Simulation summary

compound & space group & case & measured & method & remark & result \\
\hline
AgYO$_2$ & No. 194 & ε$_{biax}$ = -1.5% in the (11-20) plane & - & GGA-PBEsol & without LO-TO splitting & highest zone-center phonon frequency 679 cm⁻¹ \\
In$_4$GaSb$_5$ & No. 160 & - & - & GGA-PBE & - & lattice constant a 4.636 Å; lattice constant c 56.78 Å; density 5.363 g/cm³; mean distance to the nearest neighbour 2.817 Å; shortest distance from Sb to its first shell of neighbours 2.702 Å; longest distance from Sb to its first shell of neighbours 2.874 Å \\
PtCoNi$_6$ & No. 123 & - & - & MACE-MPA-0 (machine-learned potential) & - & volume 11.6 Å³ per atom \\
manganese nickel nitride & No. 221 & uniaxial [001] strain of +1.5% & unstrained Mn3NiN (Pm-3m): volume = 11.74 Å³/atom (diffraction) & SevenNet-l3i5 (machine-learned potential) & - & volume 11.3 Å³ per atom \\
NbSiC$_2$ & No. 186 & at 10 gigapascals & - & GGA-PBEsol & - & lowest optical phonon at the zone centre (negative if imaginary) 80.96 cm⁻¹ \\
ZrTiCu2 & Amm2 & +1.6% biaxial strain in the (100) plane, other dimensions held & - & EAM (force field) & doubtful: it relaxed to a cell whose proportions differ from the given one's by over 8% & energy relative to the unstrained cell 5.931 meV/atom; mean in-plane stress, positive in tension 3.699 GPa \\
hexagonal diamond Si & P63/mmc & - & Si (phase not stated): electron mass = 0.19 m_e (smallest effective mass) & GGA-PBEsol & - & mean electron effective mass 0.27 electron masses \\
W3MoGeSi7 & Pmm2 & +1.5% shear strain between [001] and [010] & - & r²SCAN+rVV10 & - & density of states within about 0.4 eV of the Fermi level 0.106 states/eV per atom \\